Computed values

## orthorhombic Cd1 Cu2 Pb1 S2 Te2 [Fmm2, no. 42], under an applied pressure of 2 GPa
DFT (LDA) results
atomic volume: 24.3 Å³/atom

## orthorhombic Fe1 Mn2 Ni1 [Pmm2, no. 25], under an applied pressure of 2 GPa
MACE-MPA-0 (machine-learned potential) results
atomic volume: 10.8 Å³/atom

## monoclinic Hf1 S3 Se1 Sn1 [Cm, no. 8]
r2SCAN+D3(BJ) results
atomic volume: 23.5 Å³/atom

## trigonal Al4 Li1 Y1 [P-3m1, no. 164]
DFT-PBEsol results
atomic volume: 19.0 Å³/atom

## rhombohedral ordered AlAs0.8Sb0.2 [R3m, no. 160]
SevenNet-0 (machine-learned potential) results
atomic volume: 24.7 Å³/atom

## hexagonal Rh2 Sb1 [P63/mmc, no. 194]
DFT (LDA) results
atomic volume: 17.2 Å³/atom
experimental value: Rh2 Sb1 (Pnma): volume 15.89 Å³/atom (diffraction)

## cubic Fe1 Nb1 O6 Pb1 Sr1 [F-43m, no. 216]
SCAN results
remark: not the ground state
atomic volume: 12.6 Å³/atom

## tetragonal F2 Hg1 Tl2 [I4/mmm, no. 139]
DFT-PBEsol results
atomic volume: 23.8 Å³/atom

## tetragonal Nb2 Ni1 [I4/mcm, no. 140]
MACE-MPA-0 (machine-learned potential) results
atomic volume: 16.0 Å³/atom

## rhombohedral Hg5 Mg2 S1 Te6 [R3m, no. 160]
DFT-PBEsol results
atomic volume: 32.7 Å³/atom

## cubic F6 Mg1 Ti1 [Fm-3m, no. 225]
DFT (LDA) results
atomic volume: 13.7 Å³/atom

## tetragonal Mo5 Sc1 [P4/mmm, no. 123]
r2SCAN-L results
atomic volume: 16.6 Å³/atom

## cubic Ga2 Li1 Pt1 [Fm-3m, no. 225]
r2SCAN+rVV10 results
atomic volume: 14.1 Å³/atom
experimental value: volume 13.87 Å³/atom (diffraction)

## tetragonal In1 Rb1 S2 [I4/mcm, no. 140]
AM05 results
atomic volume: 27.8 Å³/atom
experimental value: In1 Rb1 S2 (C2/c): volume 29.33 Å³/atom (diffraction)

## rhombohedral B2 Ba1 O6 Pb1 [R-3, no. 148]
MACE-MPA-0 (machine-learned potential) results
atomic volume: 14.3 Å³/atom

## orthorhombic Al3 Pt1 Ru2 [Cmmm, no. 65], under an applied pressure of 4.5 GPa
DFT-HSE06 results
atomic volume: 13.1 Å³/atom